OFR2 gives InAl4PAs4 (R3m) (+1.5% uniaxial strain along [0001]) an energy relative to the unstrained cell of 1.969 meV/atom and a uniaxial stress, positive in tension of 1.905 GPa. DFT (r2SCAN) gives InBiO4 (Cmmm) a shear modulus (Hill average) of 65.30 GPa, a Young's modulus (Hill average) of 172.1 GPa, a Poisson's ratio (Hill average) of 0.318, a longitudinal speed of sound in a polycrystal of 5.534 km/s, a transverse speed of sound in a polycrystal of 2.860 km/s and an elastic Debye temperature of 400.9 K. Experiment gives unstrained Fe3Ge (Fm-3m) a saturation moment per atom of 1.323 μB (saturation magnetisation). DFT (r2SCAN) predicts that Fe3Ge (Fm-3m) (+1% biaxial strain in the (110) plane) has a net magnetic moment of 1.80 μB/atom. PET-OMat-S (machine-learned potential) predicts that Ba3SrZn2P2Sb2 (Pm) (remark: without LO-TO splitting) has a highest zone-center phonon frequency of 335 cm-1. r2SCAN+rVV10 predicts that Tl4ICl3 (Cm) has a volume of 31.9 Å³/atom. HSE06+D3 predicts that ZrSe2Br2 (C2/m) has a volume of 28.4 Å³/atom. DFT (r2SCAN) gives Sn2Ge2Se3Te (Pm) (remark: doubtful: it includes the strain energy of another functional's geometry) a formation energy of -0.24 eV/atom. HISS predicts that intermetallic TaW3 (Immm) has a theoretical band gap of 0.00 eV. DFT (r2SCAN) gives the gallium aluminum phosphide GaAlP2 (R3m) (+1.5% biaxial strain in the (0001) plane) a volume of 20.8 Å³/atom. hybrid DFT (HSE06) gives In5P4Sb (Cm) (+3% uniaxial strain along [100]) a theoretical smallest direct gap of 0.540 eV, an energy relative to the unstrained cell of 7.546 meV/atom and a uniaxial stress, positive in tension of 2.949 GPa. DFT (PBEsol) predicts that intermetallic SrNi2Cu3 (P6/mmm) (remark: doubtful) has a density of states within about 0.2 eV of the Fermi level of 0.535 states/eV per atom. MS-B86bl gives intermetallic Mg6PtGa2 (P-62m) a formation energy of -0.34 eV/atom. PET-OMAD-S (machine-learned potential) predicts that intermetallic TiNbMo6 (Amm2) has a volume of 15.5 Å³/atom. DFT (PBEsol) predicts that Hg2OTe (I-42d) has a shear modulus (Hill average) of 7.38 GPa, a Young's modulus (Hill average) of 21.32 GPa, an elastic constant C11 of 68.65 GPa, an elastic constant C12 of 56.44 GPa, an elastic constant C13 of 61.07 GPa and an elastic constant C33 of 73.71 GPa. DFT (PBEsol) predicts that Cu3Zn (I4/mmm) has a phonon-limited resistivity at 300 K of 2.7 μΩ cm. DFT (r2SCAN) predicts that SrGeBr6 (Fm-3m) (remark: doubtful) has a mean electronic relative permittivity of 3.213 and a long-wavelength refractive index (mean over directions) of 1.792. optB88-vdW gives NiAs-type aluminum monophosphide (P6_3/mmc) (at 2 GPa) a lowest optical phonon at the zone centre (negative if imaginary) of 166.0 cm⁻¹. DFT (r2SCAN) predicts that Al2S2Te (I4_1md) has a mean electron effective mass of 0.52 m_e. MS2 gives NbO (niobium(II) oxide) (Pm-3m) (+1% uniaxial strain along [111], other dimensions held) a density of states within about 0.2 eV of the Fermi level of 0.360 states/eV per atom, an energy relative to the unstrained cell of 1.330 meV/atom and a uniaxial stress, positive in tension of 4.043 GPa. DFT (PBEsol) predicts that the cadmium zinc sulfide CdZnS2 (R3m) (+3% shear strain between [0001] and [11-20]) (remark: without LO-TO splitting) has a highest zone-center phonon frequency of 334 cm-1. GFN1-xTB (tight binding) predicts that the indium gallium nitride InGaN2 (R-3m) (+1.6% biaxial strain in the (10-10) plane) has an energy relative to the unstrained cell of 4.079 meV/atom and a mean in-plane stress, positive in tension of 3.183 GPa. DFT-LDA gives ScPd5Al4 (P4/mmm) a density of states within about 0.2 eV of the Fermi level of 0.429 states/eV per atom. DFT (PBEsol) gives NiTe (R3m) (on the lattice of PdTe) a theoretical band gap of 0.00 eV. hybrid DFT (HSE06) predicts that intermetallic NbW2Mo (F-43m) has a mean Fermi velocity of 9.187 10⁵ m/s, a shear modulus (Hill average) of 128.6 GPa, a Young's modulus (Hill average) of 334.7 GPa, an elastic constant C11 of 512.5 GPa, an elastic constant C12 of 165.9 GPa and an elastic constant C44 of 105.1 GPa.